Computed values

Experiment gives unstrained ZnSe (zincblende, F-43m) a hole mass of 0.6 m_e (300 K). Within DFT (LDA), wurtzite ZnSe in P63mc (-1.5% uniaxial strain along [11-20]) is found to have a harmonic mean of the directional hole effective masses of 0.251 m_0, a total energy per atom referenced to zero strain of 1.330 meV per atom and a stress along the uniaxial loading direction (positive for tension) of -1.308 GPa.

HfZrTi2Pd4Cu4Ga4 in I-42m, No. 121 (at p = 5 GPa) was studied in DFT-r2SCAN, where its near-Fermi-level density of states (DOS, window half-width ≈ 0.4 eV) equals 0.393 states/eV per atom.

Within PET-OMAD-S (machine-learned potential), orthorhombic-I HfO2 in Pbca (-1% uniaxial strain along [100]) is found to have a total energy per atom referenced to zero strain of 1.081 meV per atom and a stress along the uniaxial loading direction (positive for tension) of -3.173 GPa.

Within DFT-r2SCAN, BeHg3TeS3 in Amm2, No. 38 is found to have an average volume per atom of 25 Å³ per atom.

Within PET-MAD-S 1.6 (machine-learned potential), lead tin sulfide (PbSn4S5) in R-3m, No. 166 is found to have a Hill shear modulus of 27.21 GPa, a Hill-averaged Young's modulus of 70.08 GPa, a C11 of 90.73 GPa, a C12 of 31.25 GPa, a C13 of 44.10 GPa and a C33 of 75.60 GPa.

Ti4N3O in Cmmm was studied in PBEsol+U, where its average volume per atom equals 10 Å³ per atom.

Within N12, Pb6SnO8 in Fm-3m is found to have a Hill shear modulus of 41.87 GPa, a Hill-averaged Young's modulus of 108.6 GPa, a C11 of 158.4 GPa, a C12 of 54.60 GPa, a C44 of 36.25 GPa and a ν (Hill average) of 0.297.

Within HSE12+SOC, La8P4Se2S in C2/m, No. 12 (ε = -2.4% along [010], all other strain components zero) is found to have a calculated electronic band gap of 0.0 eV.

the Sr-Al-Sn compound Sr3Al2Sn4 in C2/m, No. 12 was studied in HISS, where its calculated electronic band gap equals 0.0 eV.

Within DFT (LDA), CsTlNaYCl6 in F-43m (remark: without LO-TO splitting) is found to have a highest Γ-point phonon frequency of 313 cm-1.

Within TM, Al2SSe2 in I4_1md, No. 109 (at p = 4 GPa) is found to have an average volume per atom of 23 Å³ per atom.

barium lanthanum tantalum oxide (Ba2LaTaO6) in C2/m, No. 12 was studied in DFT-HSE06, where its average volume per atom equals 16 Å³ per atom.

Within DFT-r2SCAN, ZrW2TaC4 in C2/m (remark: doubtful: the cell's symmetry or starting geometry may have kept it from a lower structure) is found to have a cell length a of 10.45 Å, a lattice constant b of 3.155 Å, a lattice parameter c of 5.492 Å, a mean nearest-neighbour distance of 2.202 Å and a conventional unit-cell parameter β of 100.1 °.

Mg2GeSn3O6 in Cm (on the lattice of Mg2CdSn3O6) was studied in DFT-HSE06, where its conduction-band effective mass equals 0.62 m_0.

C10H4Br2N4S4 in P2_1/c, No. 14 (at p = 3 GPa) was studied in HSE06+D3(BJ), where its conduction-band effective mass equals 1.37 m_0.

In experiments on unstrained CrB2 (hexagonal C32 (AlB2-type), P6/mmm), the ordered moment is 0.5 μB (single crystal, for Cr, neutron scattering). AlB2-type chromium diboride (+1.5% equibiaxial strain in (0001)) was studied in DFT-PBEsol, where its near-Fermi-level density of states (DOS, window half-width ≈ 0.2 eV) equals 0.849 states/eV per atom, its avg. Fermi velocity vF equals 2.770 10⁵ m/s, its maximum site-projected spin moment equals 0.333 Bohr magnetons and its total energy per atom referenced to zero strain equals 3.123 meV per atom.

cesium tungsten iodide (Cs2WI6) in Fm-3m, No. 225 was studied in DFT-PBEsol, where its ν (Hill average) equals 0.279, its polycrystalline longitudinal sound velocity equals 1.948 km s⁻¹, its vt (polycrystal) equals 1.078 km s⁻¹ and its Debye temperature ΘD from the average sound velocity equals 105.1 K.

Within MEAM (force field), the Fe-Co-Ni compound FeCo4Ni8 in C2/m, No. 12 (at p = 2 GPa) is found to have an average volume per atom of 11 Å³ per atom.

the Ta-Ir-Al compound Ta2IrAl5 in C2/m, No. 12 was studied in DFT-PBEsol, where its average volume per atom equals 16 Å³ per atom.

yttrium tantalum oxide (YTa3O9) in Pnma, No. 62 (in the LaTa3O9 lattice) was studied in DFT-r2SCAN, where its mean nearest-neighbour distance equals 2.004 Å and its ⟨d⟩ from the Y site to its 9 NNs equals 2.498 Å.

barium hafnium ruthenium oxide (Ba4Hf3RuO12) in P4/mmm, No. 123 was studied in DFT-r2SCAN, where its ρ_calc equals 8.121 g/cc, its mean nearest-neighbour distance equals 2.220 Å, its cell length a equals 4.134 Å, its lattice parameter c equals 16.48 Å and its ⟨d⟩ from the Ru site to its 4 NNs equals 2.028 Å.

CrSi in P213 was studied in DFT-HSE06, where its near-Fermi-level density of states (DOS, window half-width ≈ 0.2 eV) equals 0.426 states/eV per atom.

Within WC, the Au-Cu-Ga compound Au3Cu3Ga2 in Pmmm, No. 47 (remark: doubtful: it includes the strain energy of another functional's geometry) is found to have a formation enthalpy of -0.1 eV atom⁻¹.

the Mo-Au compound MoAu8 in I4/mmm, No. 139 (in the MoIr8 lattice) was studied in DFT-HSE06, where its magnetization M equals 0.4 μ_B/atom.

Within DFT-HSE06, yttrium nickel aluminum germanide (Y2Ni4AlGe3) in P-4m2, No. 115 (uniaxial strain ∥ [100]: +3%) is found to have a calculated electronic band gap of 0.0 eV.

In the lab, unstrained SiC (alpha, wurtzite, P63mc) shows a hole mass of 1 m_e (300 K). Within MGGAC, carborundum in P3m1, No. 156 (-2% equibiaxial strain in (11-20)) is found to have a harmonic mean of the directional hole effective masses of 0.568 m_0.

Ga3AlP2As2 in Fmm2, No. 42 (+0.5% equibiaxial strain in (100)) was studied in DFT-HSE06, where its calculated Eg^dir equals 2.094 eV, its total energy per atom referenced to zero strain equals 0.483 meV per atom and its avg. in-plane stress (+ = tension) equals 0.882 GPa.

Within LAK, yttrium silver selenide (YAgSe2) in R-3m, No. 166 is found to have a conduction-band effective mass of 0.81 m_0.

Within DFT-r2SCAN, MgZnMo2N4 in P-3m1 (-3.6% uniaxial strain along [0001]) is found to have a ⟨ε⊥⟩ of 0.518 %.

V2MoSi5C8 in R3m was studied in DFT-r2SCAN, where its formation enthalpy equals -0.1 eV atom⁻¹.

VFe2Al in Fm-3m (-1% biaxial strain in the (001) plane) was studied in DFT (LDA), where its average volume per atom equals 11 Å³ per atom.

Within PET-OMAD-S+D3(BJ) (machine-learned potential), NaAuCl4 in P21/c is found to have a formation enthalpy of -0.9 eV atom⁻¹.